| formula | space group | functional | result | measured |
|---|---|---|---|---|
| Fe3Co2Mn | P-3m1 | MACE-MPA-0 (machine-learned potential) | Hill shear modulus 85.83 GPa; Young's modulus E in the Hill approximation 219.8 GPa; stiffness matrix element C11 320.2 GPa; stiffness matrix element C12 107.9 GPa; stiffness matrix element C13 72.80 GPa; stiffness matrix element C33 356.7 GPa | - |
| Ti4ZnPbC2 | P-6m2 | MACE-MPA-0 (machine-learned potential) | Hill shear modulus 73.41 GPa; Young's modulus E in the Hill approximation 187.9 GPa; stiffness matrix element C11 267.7 GPa; stiffness matrix element C12 117.2 GPa; stiffness matrix element C13 85.03 GPa; stiffness matrix element C33 196.7 GPa | - |
| ordered Mg<sub>0.75</sub>Zn<sub>0.25</sub>O | No. 65 | RPBE | Hill shear modulus 105.5 GPa; Young's modulus E in the Hill approximation 255.2 GPa | - |
| Mg<sub>2</sub>SnGeO<sub>6</sub> | No. 146 | rigid-ion Morse (force field) | Hill shear modulus 78.96 GPa; Young's modulus E in the Hill approximation 204.3 GPa; stiffness matrix element C11 328.5 GPa; stiffness matrix element C12 130.3 GPa; stiffness matrix element C13 85.13 GPa; stiffness matrix element C33 251.3 GPa | - |
| ZnTlScO<sub>4</sub> | No. 160 | SevenNet-l3i5+D3(BJ) (machine-learned potential) | Hill shear modulus 41.23 GPa; Young's modulus E in the Hill approximation 112.2 GPa; stiffness matrix element C11 205.9 GPa; stiffness matrix element C12 131.9 GPa; stiffness matrix element C13 88.54 GPa; stiffness matrix element C33 191.4 GPa | - |
| trigonal Te | P3121 | r2SCAN+rVV10 | Hill shear modulus 16.07 GPa; Young's modulus E in the Hill approximation 39.35 GPa; stiffness matrix element C11 32.71 GPa; stiffness matrix element C12 8.11 GPa; stiffness matrix element C13 23.07 GPa | shear modulus 16.7 GPa (polycrystal, 298 K), Young's modulus 41.3 GPa (298 K, crystallographic direction not reported), C11 33 GPa, C12 9.1 GPa (single crystal), C13 24.5 GPa (single crystal) |
| MgSnPAs | R3m | PET-MAD-S 1.6 (machine-learned potential) | Hill shear modulus 21.14 GPa; Young's modulus E in the Hill approximation 55.82 GPa; stiffness matrix element C11 86.99 GPa; stiffness matrix element C12 43.70 GPa; stiffness matrix element C13 29.60 GPa; stiffness matrix element C33 87.10 GPa | - |
| AuMnSi | F-43m | PET-OMat-S (machine-learned potential) | Hill shear modulus 23.96 GPa; Young's modulus E in the Hill approximation 66.47 GPa; stiffness matrix element C11 116.8 GPa; stiffness matrix element C12 89.14 GPa; stiffness matrix element C44 34.64 GPa; Poisson's ratio from the Hill-averaged bulk and shear moduli 0.387 | - |